DFT results

PBE+D3 run on hexagonal WC (P6̄m2) finished: aggregate shear modulus = 295 GPa, Young's modulus (isotropic average) = 711 GPa, Poisson's ratio of a randomly oriented polycrystal = 0.206, stiffness matrix element C11 = 730 GPa, stiffness matrix element C12 = 242 GPa, stiffness matrix element C13 = 178 GPa [measured: shear modulus 265 GPa, Young's modulus 696.27 GPa (293 K), Poisson's ratio 0.21 (ceramic), C11 720 GPa (single crystal, ultrasonic pulse-echo), C12 254 GPa (single crystal, ultrasonic pulse-echo), C13 267 GPa (single crystal)]
r²SCAN0 run on TiOCl (Pmmn) finished: computed E_gap = 3.56 eV [measured: band gap 2.0 eV (orthorhombic FeOCl type, optical spectroscopy)]